Calculated properties

Formula  Space group  Case  Method  Remark  Theoretical Eg^dir [eV]  expt.
Pb₂SeTe  P-4m2, no. 115  -  DFT-HSE06  -  1.040  PbSe0.5Te0.5 (alloy, Fm-3m): band gap 0.3 eV (300 K, optical gap)
HfZrO4  P-4m2  +3.38% shear strain between [110] and [001]  GW (G0W0 from PBEsol)  -  6.062  -
Ga₂SeS  P-6m2, no. 187  -  GW (G0W0 from PBE)  -  2.101  -
GeSi₃  P-4m2, no. 115  -  PBE0  -  2.156  -
vacancy-ordered double perovskite cesium hexachlorotellurate(IV)  -  ε_[110] = -1.6%, uniaxial  DFT-PBE  -  2.859  -
1T-hafnium(IV) sulfide  -  uniaxial [1-100] strain of +2%, laterally clamped  GW (G0W0 from PBEsol)  -  2.712  -
CsSnClI2  P4/mmm  at 1 GPa  GW (G0W0 from PBE)  -  0.766  -
cadmium hafnate  Cm, no. 8  -  DFT-HSE06  -  3.709  -
Ca₂TiSnO₆  P4/mmm, no. 123  external pressure of 12 GPa  DFT-PBEsol  -  2.566  -
GaAlAs2  P-4m2  -  DFT-HSE06  -  1.992  -
HfZr2TiO8  Cm  at 12 GPa  DFT-PBE  -  3.164  -
elpasolite Cs2LiYCl6  Fm-3m  -2.4% uniaxial strain along [001], other dimensions held  DFT (LDA)  -  4.628  unstrained Cs2LiYCl6 (Fm-3m): band gap 7.5 eV (estimate from optical spectroscopy)
Sn3Hf3P5N3  P-6  -  DFT-r2SCAN  -  0.797  -
indium gallium zinc oxide  R3m, no. 160  ε_[0001] = -4.5%, uniaxial  PBE0  -  4.014  unstrained InGaZnO4 (R-3m): band gap 3.5 eV (single crystal)
Mg₂CdZn₅O₈  R3m, no. 160  -  SCAN  -  0.618  -
Ru₄CSi₃  R3, no. 146  -  B3PW91  doubtful: the step to a band edge, which was taken from another method's bands, may not hold here  1.143  -
GaNbC2  P63mc  -  DFT-PBEsol  -  0.608  -
BaHfTi₂O₇  Imma, no. 74  external pressure of 8 GPa  DFT-HSE06  -  4.184  -
SiGe  P3m1, no. 156  ε_[1-100] = -1%, uniaxial  GFN1-xTB (tight binding)  doubtful: the gap is so narrow that the bands may be crossed or inverted  1.076  -
NaBiO₂  C2/c, no. 15  ε_[001] = -0.75%, uniaxial  HSE06@PBE  -  1.999  -
Ba₂ScTaO₆  Pmm2, no. 25  (010)-plane biaxial strain: -3%, cell clamped out of plane  DFT-PBEsol  doubtful  1.032  unstrained Ba2ScTaO6 (Fm-3m): band gap 4.66 eV (powder, diffuse reflectance)
Pb2SSe  R-3m  -  HSE06@PBE  -  0.591  PbS0.5Se0.5 (alloy, Fm-3m): band gap 0.33 eV (300 K)
theta-aluminum(III) oxide  -  biaxially strained by +1% in the (001) plane  TPSS  -  4.642  unstrained Al2O3 (R-3c): band gap 8.8 eV
Y₂ScAlO₆  P-6m2, no. 187  biaxially strained by +0.5% in the (0001) plane  DFT-PBE  -  3.151  -